RhTe (P63/mmc): calculated and measured properties

### Lattice constant c
| source | value | notes |
|---|---|---|
| PBEsol | 5.604 Å | calculated |
| lab | 5.661 Å | NiAs type, 298 K |
| lab | 5.66 Å | diffraction |

### Lattice constant a
| source | value | notes |
|---|---|---|
| PBEsol | 4.008 Å | calculated |
| lab | 3.99 Å | NiAs type, X-ray diffraction |
| lab | 3.987 Å | NiAs type, 298 K |

### Volume
| source | value | notes |
|---|---|---|
| SevenNet-0 (machine-learned potential) | 20.51 Å³/atom | calculated |
| r²SCAN | 19.98 Å³/atom | calculated |
| PET-MAD-S 1.6 (machine-learned potential) | 20.1 Å³/atom | calculated |
| vdW-DF-cx | 19.7 Å³/atom | calculated |
| PBE | 20.61 Å³/atom | calculated |
| PET-OMat-S (machine-learned potential) | 20.33 Å³/atom | calculated |
| r2SCAN+D4 | 19.75 Å³/atom | calculated |
| RPBE | 20.8 Å³/atom | calculated |
| MACE-MPA-0 (machine-learned potential) | 20.61 Å³/atom | calculated |
| PET-OMAD-S (machine-learned potential) | 19.69 Å³/atom | calculated |
| PBEsol | 19.47 Å³/atom | calculated |
| r2SCAN+rVV10 | 19.74 Å³/atom | calculated |
| lab | 19.51 Å³/atom | diffraction |